Simulation summary

hybrid DFT (HSE06) run on SrHfO3 (#74) finished: calculated minimum direct band gap = 5.683 eV; vs experimental value: SrHfO3 (Pnma): band gap 6.1 eV (film, spectroscopic ellipsometry)
GFN1-xTB (tight binding) run on SnSi2Ge3 (#119), ε_biax = -1.5% in the (001) plane finished: energy difference ΔE with respect to the unstrained lattice = 3.498 meV atom⁻¹, mean in-plane stress σ_∥ (positive = tensile) = -1.541 GPa
PBE+D3(BJ) run on MoWS3Se (#156) finished: cell volume per atom = 17.9 Å3/atom
DFT (PBE) run on Sc2CO (#187) finished: density of states within about 0.2 eV of the Fermi energy = 0.060 states/eV per atom
PET-OMat-S (machine-learned potential) run on Co2NCl (#156) (remark: without LO-TO splitting) finished: highest-frequency Γ mode without LO–TO splitting = 586 cm^-1
DFT (r2SCAN) run on Na2VAlO4 (#12), spin polarization neglected (remark: doubtful: it includes the strain energy of another functional's geometry) finished: energy relative to the ferromagnetically initialized configuration = 1061 meV per V atom
PBE+D3(BJ) run on Ruddlesden–Popper LiLaTiO4, ε_biax = -1.5% in the (001) plane finished: calculated minimum direct band gap = 2.558 eV
PBE+D3(BJ) run on Ag2MnSiO4 (#164), ε_biax = +3% in the (0001) plane finished: cell volume per atom = 13.4 Å3/atom
MACE-MPA-0 (machine-learned potential) run on B-type La2O3 (#12) finished: ΔH_f = -3.59 eV/atom; vs experimental value: La2O3 (A-type (hexagonal), P-3m1): formation enthalpy -1793 kJ/mol, or -3.717 eV/atom (298.15 K, combustion calorimetry)
PBE+D3(BJ) run on SiP2O7 (#176), P63/m starting geometry finished: cell volume per atom = 11.6 Å3/atom; vs experimental value: SiP2O7 (P21/c): volume 10.88 Å³/atom (diffraction)
PET-MAD-S 1.6 (machine-learned potential) run on AlBP2 (#156) finished: cell volume per atom = 15.9 Å3/atom
PET-OMat-S (machine-learned potential) run on Ce2GaSb4As (#65) finished: polycrystalline transverse sound velocity = 1.541 km s⁻¹, Debye characteristic temperature from elastic data = 176.6 K
DFT (LDA) run on HfWO4 (P21/c), +1% uniaxial strain along [010] finished: cell volume per atom = 11.6 Å3/atom
PBE+D3(BJ) run on In2Ga3AlSb6 (#156) (remark: doubtful) finished: shear modulus (VRH average) = 20.95 GPa, VRH Young's modulus = 54.70 GPa, stiffness matrix element C11 = 74.37 GPa, stiffness matrix element C12 = 40.11 GPa, stiffness matrix element C13 = 24.99 GPa, stiffness matrix element C33 = 93.36 GPa
DFT (LDA) run on BaHfTi2O7 (#74), pressurized to 16 GPa finished: calculated minimum direct band gap = 2.552 eV
DFT (PBE) run on Na2SeO (#187), pressurized to 5 GPa finished: (V − V_0)/V_0 = -13.11 %
B3LYP run on CdAs2 (#98) finished: calculated energy gap = 1.20 eV; vs experimental value: band gap 1.0 eV (298 K)
LAK run on In2Al4N3Sb3 (P3m1) finished: density of states within about 0.4 eV of the Fermi energy = 0.248 states/eV per atom
SevenNet-l3i5 (machine-learned potential) run on Zr2NbSiO8 (#65) finished: ΔH_f = -2.81 eV/atom
MACE-MPA-0 (machine-learned potential) run on W4N3 (#139) finished: ΔH_f = -0.07 eV/atom
MACE-MPA-0 (machine-learned potential) run on LaRu2Ge2 (#139), ε_biax = -2% in the (110) plane (remark: without LO-TO splitting) finished: highest-frequency Γ mode without LO–TO splitting = 268 cm^-1
DFT (PBEsol) run on CuIn5O8 (#216), uniaxial [001] strain of +0.5% finished: density of states within about 0.4 eV of the Fermi energy = 0.215 states/eV per atom
PBE+U run on Ba5TbV4O15 (#1) finished: cell volume per atom = 13.8 Å3/atom
r2SCAN+rVV10 run on GeBiSb3Te7 (#156), ε_biax = +1.5% in the (0001) plane finished: out-of-plane strain normal to (0001) = -1.665 %